mBJ run on Ba2HfPtO6 (Fm-3m) (remark: doubtful) finished: mean electron effective mass = 0.48 m_e
HISS run on Pb3Hg5S6Se2 (P3m1), on the lattice of Cd3Hg5S6Se2 finished: calculated band gap = 0.56 eV
HSE06 hybrid DFT run on monoclinic RbK₂NaBr₄ (P2/m), -1.5% biaxial strain in the (001) plane finished: calculated smallest direct gap = 5.341 eV
PET-OMat-S (machine-learned potential) run on cubic IrPdCuGa (F4̄3m), at 2.5 GPa finished: lowest optical phonon at the zone centre (negative if imaginary) = 145.5 cm⁻¹
DFT (PBEsol) run on TiRh4Al3 (P4/mmm) finished: density of states within about 0.2 eV of the Fermi level = 0.526 states/eV per atom, shear modulus (Hill average) = 68.25 GPa, Young's modulus (Hill average) = 185.0 GPa, elastic constant C11 = 339.3 GPa, elastic constant C12 = 121.4 GPa, elastic constant C13 = 181.4 GPa
PET-OMat-S (machine-learned potential) run on tetragonal ZnHfN₂ (I4₁/amd) finished: elastic Debye temperature = 445.8 K
LAK run on orthorhombic Ga₂Al₂N₃As (Pmm2) finished: density of states within about 0.2 eV of the Fermi level = 0.068 states/eV per atom
vdW-DF3-opt1 run on TaWPd6 (Cmmm) finished: calculated band gap = 0.00 eV
PBEsol+DMFT run on Cu3Au-type Mn₃Ge finished: largest lasting moment of a d shell in the paramagnet = 2.841 μB, largest instantaneous moment of a d shell = 3.201 μB
DFT (PBEsol) run on tetragonal LiCdPO₄ (I4̄) finished: bulk modulus = 61 GPa
DFT (PBEsol) run on trigonal Ba₂SrCaTa₂O₉ (P3̄m1) finished: calculated band gap = 3.29 eV
r2SCAN+D3(BJ)-ATM run on orthorhombic ScInO₃ (Pna2₁) finished: static dielectric constant = 17.5
TASK run on monoclinic Cs₂Ac₂SeS₃ (Pm), -0.8% uniaxial strain along [100] finished: calculated smallest direct gap = 4.165 eV
HSE06 hybrid DFT run on rhombohedral SrPdH₆ (R3̄m), -2.25% uniaxial strain along [0001] finished: calculated smallest direct gap = 3.446 eV
DFT (PBEsol) run on Hf4NbMoC6 (C2/m) (remark: doubtful: the cell and its end members may not have kept one structure) finished: energy of mixing from Hf2NbC3 and Hf2MoC3 in the P-3m1 structure = 1.562 meV/atom
HSE06 hybrid DFT run on rhombohedral Ba₂Mg₃Si (R3̄m) finished: lowest optical phonon at the zone centre (negative if imaginary) = 34.94 cm⁻¹
PET-OMat-S (machine-learned potential) run on rhombohedral Sr₃CaPt₆Cu₂ (R3m) finished: transverse speed of sound in a polycrystal = 1.989 km/s, elastic Debye temperature = 245.8 K
DFT (PBEsol) run on hexagonal Ca₂Cu₂AsSb (P6̄m2), -1.2% biaxial strain in the (10-10) plane finished: lowest optical phonon at the zone centre (negative if imaginary) = 45.44 cm⁻¹
AM05+U run on CdSbO2I (P21/m) finished: mean electron effective mass = 0.47 m_e
DFT (PBEsol) run on orthorhombic La₂Au₄Zn₂GaSn (C222) finished: formation energy = -0.61 eV/atom
DFT-LDA run on monoclinic CsTl₂TaO₄ (Cm) finished: hole mass (harmonic mean over directions) = 1.725 m_e
r2SCAN+D3(BJ)-ATM run on monoclinic Ca₃WO₆ (P2₁/c), +1.2% biaxial strain in the (100) plane finished: volume = 12.9 Å³/atom; vs lab value: unstrained Ca3WO6 (P21/c): volume = 12.91 Å³/atom (diffraction)
PET-OMat-S (machine-learned potential) run on zinc-blende CdS (F-43m), +6.75% shear strain between [001] and [110] finished: energy relative to the unstrained cell = 9.537 meV/atom, shear stress = 1.734 GPa
DFT-LDA run on KNaCa2I2Br4 (Amm2) (remark: doubtful: it includes the strain energy of another functional's geometry) finished: formation energy = -2.03 eV/atom
r2SCAN meta-GGA run on ScAlO3 (R-3) finished: formation energy = -3.56 eV/atom
HSE06 hybrid DFT run on tetragonal CuCd₂GaSe₄ (I4̄), -3.6% biaxial strain in the (110) plane finished: calculated band gap = 1.17 eV
PBEsol on HSE06 bands with spin–orbit coupling run on orthorhombic Sc₃GaN₄ (Cmmm), -1% biaxial strain in the (010) plane finished: electron mobility at 300 K (mean over directions) = 359.2 cm²/(V s), electron mobility at 300 K (in the strained plane, on average) = 500.2 cm²/(V s), electron mobility at 300 K (normal to the strained plane) = 77.10 cm²/(V s), hole mobility at 300 K (mean over directions) = 178.7 cm²/(V s), hole mobility at 300 K (in the strained plane, on average) = 225.4 cm²/(V s), hole mobility at 300 K (normal to the strained plane) = 85.09 cm²/(V s)
DFT (PBEsol) run on cubic BaMgIn₂ (Fm3̄m) finished: shear modulus (Hill average) = 6.17 GPa, Young's modulus (Hill average) = 17.51 GPa, elastic constant C11 = 54.15 GPa, elastic constant C12 = 26.19 GPa, elastic constant C44 = 3.31 GPa, Poisson's ratio (Hill average) = 0.418
r2SCAN meta-GGA run on Sn3Pb6Si (R3m) finished: density = 7.186 g/cm³, mean distance to the nearest neighbour = 2.848 Å, lattice constant a = 4.722 Å, lattice constant c = 58.43 Å, mean distance from the Pb site to its 4 nearest neighbours = 2.923 Å
rVV10 run on ZrSnSSe3 (Cm) finished: lattice constant a = 6.642 Å, lattice constant b = 3.841 Å, lattice constant c = 12.19 Å, density = 5.113 g/cm³, mean distance to the nearest neighbour = 2.700 Å, mean distance from Zr to its 6 nearest neighbours = 2.674 Å
HSE06 hybrid DFT run on FeBe3 (P4/mmm), +1.6% uniaxial strain along [110] (remark: not the ground state; doubtful: it relaxed to a cell whose proportions differ from the given one's by over 8%) finished: volume = 8.8 Å³/atom
SevenNet-l3i5 (machine-learned potential) run on rhombohedral Zr₂Cr₃Ir (R3̄m) finished: formation energy = -0.34 eV/atom